First-principles data

revPBE+D3(BJ) predicts that SeS2 (C2) (remark: doubtful) has an electron effective mass of 0.36 m0.
DFT (LDA) gives ZnGeO2 (Cmc21) (at 3 GPa) an atomic volume of 10.9 Å³/atom.
PET-OMat-S (machine-learned potential) gives AgSe (F-43m) an atomic volume of 26.5 Å³/atom.
SCAN gives Zr2TiVSi4 (Pmmm) an electronic density of states near the Fermi level (within about 0.2 eV) of 0.472 states/eV per atom.
DFT-PBE predicts that ZnCdCu4Si2Se8 (Pm) has an atomic volume of 23.1 Å³/atom.
DFT (LDA) gives 2H delafossite AgInO2 (-1% isotropic strain within the (0001) plane) a strain energy per atom of 1.912 meV per atom and an avg. in-plane stress (+ = tension) of -2.160 GPa.
DFT-r2SCAN predicts that Al3PAs2 (P3m1) (-2.4% isotropic strain within the (0001) plane) has a calculated band gap E_g of 1.50 eV.
DFT-r2SCAN predicts that Ruddlesden-Popper Sr2SnO4 (I4/mmm) (-2% isotropic strain within the (001) plane) has an electron effective mass of 0.36 m0.
B3LYP predicts that Cu2CN2 (I4/mmm) (-1.5% isotropic strain within the (100) plane) has a calculated direct band gap of 3.256 eV.
DFT-r2SCAN gives Zn7GeO8 (Cm) (remark: doubtful: it includes the strain energy of another functional's geometry) a ΔH_f of -1.46 eV/atom.
WC gives CoAl (P213) an electronic density of states near the Fermi level (within about 0.2 eV) of 0.812 states/eV per atom.
PET-OMAD-S (machine-learned potential) predicts that GaAlSb2 (R3m) (+2.4% biaxial strain parallel to (0001), zero out-of-plane strain) has a lowest zone-center optical phonon frequency (negative if imaginary) of 52.91 cm^-1.
PET-OMat-S+D3(BJ) (machine-learned potential) gives GaBNP (P-6m2) (-1% isotropic strain within the (0001) plane) a strain energy per atom of 5.637 meV per atom and an avg. in-plane stress (+ = tension) of -5.887 GPa.
PET-OMat-S (machine-learned potential) gives AlSb (Cmcm) an atomic volume of 24.7 Å³/atom. Experimentally, AlSb (F-43m) has a volume of 28.86 Å³/atom (diffraction).
DFT-PBEsol gives RhCo (P-3m1) (remark: doubtful: it includes the strain energy of another functional's geometry) a ΔH_f of 0.08 eV/atom.
PET-MAD-S 1.6 (machine-learned potential) predicts that InGa5As2Sb4 (P3m1) has a bulk elastic modulus of 52 GPa.